{"compound": "ordered Ta₁.₅Nb₁.₅Pb", "space_group": "No. 155", "method": "MACE-MPA-0 (machine-learned potential)", "lowest zone-centre optic mode frequency (negative when imaginary) [cm⁻¹]": 61.65}
{"compound": "ordered Cd₀.₇₅Hg₀.₂₅Se", "space_group": "No. 215", "method": "Stillinger-Weber (force field)", "lowest zone-centre optic mode frequency (negative when imaginary) [cm⁻¹]": 83.31}
{"compound": "CdZnSnO₄", "space_group": "No. 51", "method": "MACE-MPA-0 (machine-learned potential)", "lowest zone-centre optic mode frequency (negative when imaginary) [cm⁻¹]": 50.17}
{"compound": "TiNbCo2Si2", "space_group": "P21/m", "method": "PET-OMat-S (machine-learned potential)", "lowest zone-centre optic mode frequency (negative when imaginary) [cm⁻¹]": 134.7}
{"compound": "ordered Ge₀.₂₅Si₀.₇₅", "space_group": "No. 10", "system": "(100) biaxial strain, ε = -2.4%", "method": "Tersoff (force field)", "lowest zone-centre optic mode frequency (negative when imaginary) [cm⁻¹]": 137.7}
{"compound": "AuIn4", "space_group": "I4/mmm", "method": "GGA-PBE", "lowest zone-centre optic mode frequency (negative when imaginary) [cm⁻¹]": 17.86}
{"compound": "LaFeSi", "space_group": "P4/nmm", "system": "-0.5% uniaxial strain along [110]", "method": "GGA-PBEsol", "lowest zone-centre optic mode frequency (negative when imaginary) [cm⁻¹]": 97.43}
{"compound": "ordered SnZr₀.₅Ti₀.₅O₃", "space_group": "No. 25", "method": "MACE-MPA-0 (machine-learned potential)", "lowest zone-centre optic mode frequency (negative when imaginary) [cm⁻¹]": 31.65}
{"compound": "CeYCo4Si4", "space_group": "C2/m", "method": "PET-OMat-S (machine-learned potential)", "lowest zone-centre optic mode frequency (negative when imaginary) [cm⁻¹]": 110.8}
{"compound": "PtSeTe", "space_group": "No. 156", "method": "PBE+D3(BJ)", "lowest zone-centre optic mode frequency (negative when imaginary) [cm⁻¹]": 122.9}
{"compound": "BSb (boron antimonide)", "space_group": "No. 187", "method": "rev-vdW-DF2", "lowest zone-centre optic mode frequency (negative when imaginary) [cm⁻¹]": -167.3}
{"compound": "CeRhAg₂In₃", "space_group": "No. 115", "method": "MACE-MPA-0 (machine-learned potential)", "lowest zone-centre optic mode frequency (negative when imaginary) [cm⁻¹]": 28.88}
{"compound": "MgZnPI", "space_group": "No. 156", "method": "GGA-PBEsol", "lowest zone-centre optic mode frequency (negative when imaginary) [cm⁻¹]": 59.04}
{"compound": "SrFCl", "space_group": "No. 129", "system": "lattice parameters set to SrFBr values", "method": "GGA-PBE", "lowest zone-centre optic mode frequency (negative when imaginary) [cm⁻¹]": 84.10, "relative permittivity εr (electronic contribution, averaged over directions)": 2.723, "long-wavelength index of refraction (isotropic average)": 1.650, "Δn (ne − no)": -0.032, "experimental value": "unstrained SrFCl (P4/nmm): electronic permittivity 2.645 (along c), refractive index 1.627 (at 589 nm, least principal value)"}
{"compound": "2H-AgGaO2", "space_group": "P63/mmc", "system": "-3.6% biaxial strain in the (0001) plane", "method": "GGA-PBE", "lowest zone-centre optic mode frequency (negative when imaginary) [cm⁻¹]": 32.20}
{"compound": "K₂AgBr₃", "space_group": "No. 164", "system": "lattice parameters set to K₂AgCl₃ values", "method": "GGA-PBEsol", "lowest zone-centre optic mode frequency (negative when imaginary) [cm⁻¹]": 67.79, "relative permittivity εr (electronic contribution, averaged over directions)": 3.662, "long-wavelength index of refraction (isotropic average)": 1.913, "Δn (ne − no)": -0.106}